First-principles data

PBE predicts that the (001) face of FeB-type titanium monosilicide (space group Pnma) (7.5 Å film) has a surface energy per unit area of 2.42 J/m2.
PBE predicts that the (11$\bar{2}$0) face of boron phosphide (BP) (space group R$\bar{3}$m) (9.7 Å film) has an electron affinity χ of 4.94 eV.
vdW-DF-C09 predicts that the (001) face of NaO$_{3}$Cl (space group P2$_{1}$/m) (18.7 Å film) has a calculated lowest direct band-gap energy E$_{dir}$ of 4.612 eV.
PBE predicts that Al6P3SbAs2 (space group Pm) has an electron band mass of 0.31 m₀.
PBE+D3(BJ) predicts that a nanosheet of t-barium tetrafluorostannate (1 layer) has an electron affinity χ of 1.41 eV.
PET-OMAD-S (machine-learned potential) predicts that Sn$_{2}$Si$_{3}$Ge (space group Cm) has a bulk modulus B$_{0}$ of 63 GPa.
PBE+D3(BJ) predicts that the (11-20) surface of α-LiAlO2 (space group R-3m) (5.6 Å film) has a VBM depth below vacuum of 5.94 eV.
r²SCAN gives GaAl$_{5}$P$_{4}$Sb$_{2}$ (space group Cm) an a-axis lattice constant of 20.89 Å, a unit-cell parameter b of 4.019 Å, a lattice parameter c of 6.629 Å and a lattice parameter β (conventional cell) of 90.00 °.
PBE gives a neutral Hg-site vacancy in Mg$_{3}$HgO$_{4}$ (space group Cmmm) (32-atom cell) an average outward displacement of the defect's nearest neighbors of 0.043 Å and a maximum host-atom displacement of 0.126 Å.
r²SCAN gives 4H-elemental silver (space group P6$_{3}$/mmc) a volume of 17.3 A^3/atom. As measured, Ag (P63/mmc) has a volume of 18.04 Å³/atom (diffraction).
r²SCAN predicts that the (001) face of B20 nickel monosilicide (6.7 Å film) has an electron work function of 4.67 eV. In experiments on NiSi (Pnma), the work function is 4.84 eV.
PBEsol predicts that Ca$_{2}$SeO (space group P4/mmm) (remark: doubtful: the cell and its end members may not have kept one structure) has an alloy formation enthalpy from the Fm$\bar{3}$m parent compounds CaSe and CaO of 411.5 meV per atom.